Computed values

DFT-PBE predicts that YCo6Ge6 in P6/mmm has a volume of 13.6 Å3/atom.

MACE-MPA-0 (machine-learned potential) gives HfZrN in Cmmm a volume of 15.9 Å3/atom.

PBE+D3(BJ) gives ordered AlAs0.4Sb0.6 in I-4m2 (+1.5% biaxial strain in the (001) plane) a volume of 27.0 Å3/atom.

DFT-PBEsol gives cubic perovskite KMnF3 in Pm-3m (no spin) a volume of 12.2 Å3/atom. In the lab, KMnF3 (Pm-3m) shows a volume of 14.68 Å³/atom (240 K, diffraction).

DFT-r2SCAN predicts that Ni5Zn4Ga in P4/m (-1.2% uniaxial strain along [001]) has a volume of 11.6 Å3/atom.

DFT-r2SCAN predicts that WRu2 in Fd-3m has a volume of 14.6 Å3/atom.

DFT (LDA) gives TiCo6Ge6 in P6/mmm (-4.5% biaxial strain in the (0001) plane) a volume of 11.5 Å3/atom.

MACE-MPA-0 (machine-learned potential) predicts that ZrTa2B3 in P-3m1 has a volume of 12.9 Å3/atom.

rev-vdW-DF2 predicts that cubic perovskite BaMoO3 (-2% biaxial strain in the (110) plane) has a volume of 13.0 Å3/atom.

MACE-MPA-0 (machine-learned potential) gives MgZnGa4O8 in F-43m a volume of 10.8 Å3/atom.

PBE+D3(BJ) predicts that Ga2TeSe in P-3m1 (+1.2% biaxial strain in the (0001) plane) has a volume of 27.7 Å3/atom.

DFT-PBEsol predicts that CoNi4Cu5 in P-6m2 (-0.75% biaxial strain in the (0001) plane) (remark: doubtful) has a volume of 10.6 Å3/atom.

PET-OMat-S (machine-learned potential) gives Pb2HgTe3 in Immm a volume of 33.3 Å3/atom.

PET-OMat-S (machine-learned potential) predicts that Mn (manganese) in Im-3m has a volume of 11.3 Å3/atom. Measurements on Mn (I-43m) find a volume of 12.20 Å³/atom (diffraction).

DFT-PBE predicts that Ti2HfMoSi4 in Pmm2 has a volume of 15.6 Å3/atom.

DFT-PBEsol gives SnZrO3 in Pm-3m (at 5 GPa) a volume of 13.6 Å3/atom.